DFT results

Measurements on MgSiO3 (Pbca) find a linear thermal expansion coefficient of 9.6 10⁻⁶/K (along c, 293 K, diffraction). Measurements on MgSiO3 (phase not stated) find a linear thermal expansion coefficient of 7.8 10⁻⁶/K (ceramic). r²SCAN predicts that HP-clinoenstatite magnesium metasilicate has an a-axis CTE at 300 K of 12.1 ×10⁻⁶ K⁻¹, a thermal expansion coefficient along the b axis at 300 K of 12.4 ×10⁻⁶ K⁻¹ and a lattice thermal expansion coefficient (1/c)(dc/dT) at 300 K of 9.2 ×10⁻⁶ K⁻¹.
r2SCAN+U gives double perovskite Y2CoMnO6 an a-axis CTE at 300 K of 10.2 ×10⁻⁶ K⁻¹, a thermal expansion coefficient along the b axis at 300 K of 3.4 ×10⁻⁶ K⁻¹ and a lattice thermal expansion coefficient (1/c)(dc/dT) at 300 K of 11.6 ×10⁻⁶ K⁻¹.
r²SCAN predicts that BaCr2As2 [I4/mmm] has an a-axis CTE at 300 K of 16.5 ×10⁻⁶ K⁻¹, a thermal expansion coefficient along the b axis at 300 K of 16.5 ×10⁻⁶ K⁻¹ and a lattice thermal expansion coefficient (1/c)(dc/dT) at 300 K of 14.2 ×10⁻⁶ K⁻¹.
r²SCAN predicts that calcium cyanate [R3c] has an a-axis CTE at 300 K of 3.1 ×10⁻⁶ K⁻¹, a thermal expansion coefficient along the b axis at 300 K of 3.1 ×10⁻⁶ K⁻¹ and a lattice thermal expansion coefficient (1/c)(dc/dT) at 300 K of 35.0 ×10⁻⁶ K⁻¹.
In the lab, NbB (Cmcm) shows a linear thermal expansion coefficient of 12.9 10⁻⁶/K (δ, CrB type). r²SCAN gives CrB-type NbB [Cmcm] an a-axis CTE at 300 K of 5.5 ×10⁻⁶ K⁻¹, a thermal expansion coefficient along the b axis at 300 K of 5.1 ×10⁻⁶ K⁻¹ and a lattice thermal expansion coefficient (1/c)(dc/dT) at 300 K of 4.4 ×10⁻⁶ K⁻¹.
Experiment gives Y3GaO6 (Cmc21) a linear thermal expansion coefficient of 10.7 10⁻⁶/K (polycrystal, 69.98% dense, 295 to 1273 K, dilatometry). r²SCAN predicts that Y3GaO6 [Cmc21] has an a-axis CTE at 300 K of 8.7 ×10⁻⁶ K⁻¹, a thermal expansion coefficient along the b axis at 300 K of 9.2 ×10⁻⁶ K⁻¹ and a lattice thermal expansion coefficient (1/c)(dc/dT) at 300 K of 6.4 ×10⁻⁶ K⁻¹.
r²SCAN gives GdCu2O4 [C2/c] an a-axis CTE at 300 K of 8.7 ×10⁻⁶ K⁻¹, a thermal expansion coefficient along the b axis at 300 K of 5.3 ×10⁻⁶ K⁻¹ and a lattice thermal expansion coefficient (1/c)(dc/dT) at 300 K of 7.7 ×10⁻⁶ K⁻¹.
r²SCAN predicts that NbNiB2 [Pnma] has an a-axis CTE at 300 K of 9.1 ×10⁻⁶ K⁻¹, a thermal expansion coefficient along the b axis at 300 K of 3.2 ×10⁻⁶ K⁻¹ and a lattice thermal expansion coefficient (1/c)(dc/dT) at 300 K of 7.2 ×10⁻⁶ K⁻¹.